Computed values

We ran transition-state theory on r2SCAN+rVV10 on the etch step (*O)3SiCl + HF(g) → (*O)3SiF + HCl(g) (HF replacing Cl) on single-silanol-terminated (101) surface of α-cristobalite SiO2 with a hydroxyl density of 4.9 nm⁻² (1.63 nm² cell) (remark: this method missed its lab check on barriers; a higher saddle may lie on the way) and found that its log10 of the rate of crossing the barrier in s⁻¹ (from the gas at 1 Torr, per free site, 250 °C) is -7.8, its log10 of the rate of crossing the barrier in s⁻¹ (from the gas at 1 Torr, per free site, 600 °C) is -3.6, its log10 of the rate constant of crossing the barrier in s⁻¹ (from the adsorbed state, 25 °C) is -16.8, its log10 of the rate constant of crossing the barrier in s⁻¹ (from the adsorbed state, 250 °C) is -4.0 and its log10 of the rate constant of crossing the barrier in s⁻¹ (from the adsorbed state, 600 °C) is 2.7.

We ran rev-vdW-DF2 on Mo8O23 (space group P2/c) and found that its volume is 14.3 Å³ per atom. Experiment gives Mo8O23 (P2/c) a volume of 14.21 Å³/atom (diffraction).

When a Zn atom (bonded to 5 O; to 4 O without the defect; 2.36 Å from the defect) at interstitial H (charge -1; as a hydroxyl; nearest metals Zn at 2.3 Å, Zn at 2.4 Å, Zn at 2.8 Å, Zn at 2.8 Å and In at 2.8 Å) in amorphous In-Ga-Zn oxide (In:Ga:Zn = 5:1:6) is calculated with HSE06 on r2SCAN geometries (remark: such values missed their lab check; a learned potential made the glass; it may ionize in a larger cell; metals trap two of the electrons, and in HSE06 such forms are almost never as stable as charge +1; includes a lasting rearrangement of the glass), the quadrupole coupling C_Q of ⁶⁷Zn is -10.2 MHz.

When the reaction Ta-O + HF → Ta-F + H-O of one molecule with one Ta-O bond in amorphous Ta2O5 (at one 2.01 Å bond picked for a low transition state, with the attacked Ta bonded to 5 O, and the leaving O to 3 Ta at angles of 100° and 141° to the bond) is calculated with r2SCAN on r2SCAN+rVV10 geometries (remark: barely checked against measurements; a learned potential made the glass; probably about 0.2 eV too low, to judge by coupled cluster on molecules; the search is unsure in glasses with a metal; the attacked bond doesn't fully break), the transition-state energy (relative to the free gas and the empty glass) is -0.05 eV and the activation barrier (from the molecule's lowest state beside the bond) is 0.44 eV.

We ran r2SCAN+rVV10//rev-vdW-DF2 on AlH2(Me-amd)/Ru(0001) (Me-amd: N,N'-dimethylacetamidinate) (remark: the same calculation in rev-vdW-DF2 missed its lab check on binding energies; some starts fell apart, so it may be short-lived) and found that its harmonic free energy of adsorption at 10 Pa (200 °C) is -2.75 eV, its harmonic free energy of adsorption at 10 Pa (300 °C) is -2.48 eV and its harmonic free energy of adsorption at 10 Pa (400 °C) is -2.22 eV.

We ran HSE06 on an N atom (bonded to 1 N at 1.70 Å and 2 Si at 1.72 to 1.74 Å; 0.0 Å from the defect's centre; 1.1 Å into the amorphous Si3N4 from the interface) at an N dangling bond (backed by two Si) (charge +1; 1.1 Å into the amorphous Si3N4 from the interface) in a stack of SiO2 on the Si3N4 substrate in model 2 (remark: one small model of the interface) and found that its intrinsic-atomic-orbital (IAO) charge of N (ground state) is -0.70 e.

We ran transition-state theory on RPBE//r2SCAN+rVV10 on the reaction Ga(CH3)3(g) + H* → Ga(CH3)2* + CH4(g) (exchange with a surface group; the two bonds swap partners) at a surface Si atom on H-covered Si(110) (1.25 nm² cell) (remark: not checked against measurements) and found that its log10 of the rate of crossing the barrier in s⁻¹ (from the gas at 1 Torr, per free site, 400 °C) is -12.9, its log10 of the rate of crossing the barrier in s⁻¹ (from the gas at 1 Torr, per free site, 600 °C) is -9.8, its log10 of the rate of crossing the barrier in s⁻¹ (from the gas at 1 Torr, per free site, 800 °C) is -7.8 and its log10 of the rate of crossing the barrier in s⁻¹ (from the gas at 1 Torr, per free site, 1000 °C) is -6.5.

When the reaction Ru(acac)2(CO)2(g) + Al(CH3)3(g) → RuAl(s) + 1/2 CH3CHCHC(CH3)O(g) + 3 CH3CCH(g) + 3/2 HCHO(g) + 2 CO(g) + 2 H2O(g) (acac: acetylacetonate) is calculated with optB88-vdW//rev-vdW-DF2 (remark: this method missed its lab check, putting depositions too far uphill), the electronic reaction energy is 8.72 eV, the reaction free energy with each gas at 1 bar (200 °C) is 3.10 eV, the reaction free energy with each gas at 1 bar (300 °C) is 2.04 eV and the reaction free energy with each gas at 1 bar (400 °C) is 0.99 eV.